G0W0 with spin-orbit coupling gives Li2PdO3 [C2/m] a calculated bandgap energy of 3.14 eV. In experiments on it, the band gap is 2.29 eV (UV-vis diffuse reflectance). HSE06 gives AlSb [F-43m] a calculated bandgap energy of 1.76 eV. As measured, it has a band gap of 1.58 eV (indirect). r2SCAN+rVV10 predicts that CsRb2P [Fm-3m] has a calculated bandgap energy of 1.57 eV. HSE06 predicts that ordered CsHg0.5Zn0.5F3 [P-6m2] has a calculated bandgap energy of 4.44 eV. HSE06 gives Ba3Ti2O6(O2) [P1] a calculated bandgap energy of 3.26 eV. GW (G0W0 from r2SCAN) gives HfZrBr4 [Pmn21] (start: r²SCAN) a calculated bandgap energy of 1.19 eV. r2SCAN gives Ni2CoSi [I4/mmm] a calculated bandgap energy of 0.00 eV. r2SCAN predicts that BaAu2Ge2 [I4/mmm] has a calculated bandgap energy of 0.00 eV. HSE06 predicts that TlScCr2O8 [P-3m1] has a calculated bandgap energy of 3.70 eV. r2SCAN gives Li3MoIr3 [P3m1] (no spin) a calculated bandgap energy of 0.00 eV. r2SCAN gives BeW3N6 [R3m] a calculated bandgap energy of 0.27 eV. PBE predicts that VBO3 [P-1] has a calculated bandgap energy of 0.31 eV. HSE06 gives BiHfO3F [P4/nmm] a calculated bandgap energy of 4.59 eV. r2SCAN predicts that CeMn3Rh3As4 [P-6m2] has a calculated bandgap energy of 0.00 eV. r2SCAN gives V5Ir2Si [Pmm2] (spin-unpolarized) a calculated bandgap energy of 0.00 eV. r2SCAN+rVV10 predicts that PbSnS3 [C2/m] has a calculated bandgap energy of 1.15 eV. When PbSnS3 (orthorhombic, Pnma) is measured, the band gap is 1.05 eV.